First-principles data

r2SCAN predicts that LaSc(BO$_3$)$_2$ in P2$_1$ has a magnetic moment of 0.00 μB/atom.

r²SCAN+rVV10 predicts that NaTl$_5$Sr$_9$O$_{12}$ in P31m has a modulus of rigidity (G) of 27 GPa and a Young's modulus of 68 GPa.

r2SCAN gives Ba$_3$Bi$_2$MgO$_9$ in P6$_3$/mmc a magnetic moment of 0.00 μB/atom.

HSE06 gives Ba$_5$Bi$_2$Te$_2$ in P2$_1$/c a computed smallest valence-to-conduction band separation at the same k-point of 1.45 eV and a computed E$_g$^SOC of 1.13 eV.

r²SCAN+rVV10 predicts that CsZnScS$_3$ in Cmcm has a computed band gap E$_g$ of 2.42 eV.

r²SCAN+rVV10 gives Li$_2$CaSiS$_4$ in I$\bar{4}$2m a volume per atom of 19.1 Å³ per atom.

r²SCAN+rVV10 predicts that the (332) surface plane of Sc$_4$C$_3$ in I$\bar{4}$3d (remark: may be polar) has a γ$_{surf}$ of 2.31 J m-2.

r²SCAN+rVV10 gives Cd$_8$TeS$_{15}$ in R3 a formation energy from the elements of -0.48 eV per atom.

HSE06 predicts that Sr7W5O22 in P-1 has a volume per atom of 15.8 Å³ per atom.

r2SCAN gives the (10$\bar{1}$0) surface plane of SrNi$_2$In$_3$ in P6/mmm (non-spin-polarized) a γ$_{surf}$ of 0.87 J m-2.

LDA predicts that Ti$_4$CuAu$_3$ in Pmm2 has a modulus of rigidity (G) of 63 GPa and a Young's modulus of 169 GPa.

r2SCAN gives NiAs-type BaO (face: (1 1 4)) a weighted surface energy γ̄ (Wulff shape) of 0.66 J m-2, a dominant facet family's share of the equilibrium crystal shape (ECS) area of 43 %, a particle flatness (Wulff model) of 1.09, a Wulff shape elongation of 1, a Wulff crystal sphericity of 0.96 and a nanoparticle formation energy (size 5 nm) of -2.638 eV per atom.

r2SCAN gives SrBi2B4O10 in P-1 a magnetic moment of 0.00 μB/atom.

derived from HSE06, and from the study of self-trapping (r²SCAN+rVV10, with the carrier's self-interaction removed), with any spin-orbit correction predicts that K2NaZn4InF12 in Imm2 has a computed conduction band minimum relative to the small hole polaron level, with any spin-orbit correction to E$_g$ of 1.52 eV.

r2SCAN predicts that C15 ZrCo$_2$ (elements: metals) has a lowest antisite pair formation energy of 1.51 eV.

r2SCAN gives Li6Mg6In6Te17Se in P1 a magnetic moment of 0.00 μB/atom.

HSE06 predicts that Be$_2$Al$_5$Si$_2$As$_9$ in C222 has a volume per atom of 21.1 Å³ per atom.

r2SCAN predicts that the (021) surface plane of Zr$_3$AlSi$_5$ in Cmcm has an electron work function of 4.64 eV.

r2SCAN predicts that Dy$_4$InGa$_3$O$_{12}$ in Ia$\bar{3}$ (remark: 4f moments left out) has a magnetic moment of 0.00 μB/atom.

r2SCAN gives SiC in Pnma a volume per atom of 10.4 Å³ per atom. Experiment gives SiC (24-layer polytype, R3m) a volume of 10.37 Å³/atom (diffraction).

r2SCAN predicts that VNiB in Pnma has a magnetic moment of 0.00 μB/atom.

r²SCAN+U, with faces that a learned potential relaxed and DFT didn't gives Ni$_2$SnO$_4$ in Fd$\bar{3}$m a 5 nm particle formation energy from slabs optimized with a machine learning potential rather than DFT of -1.335 eV per atom.

PBEsol predicts that Y$_4$GaTe$_3$ in P2/c has a formation energy from the elements of -1.25 eV per atom.

r2SCAN predicts that Ta3B4As in P-6m2 has a K$_0$ of 272 GPa.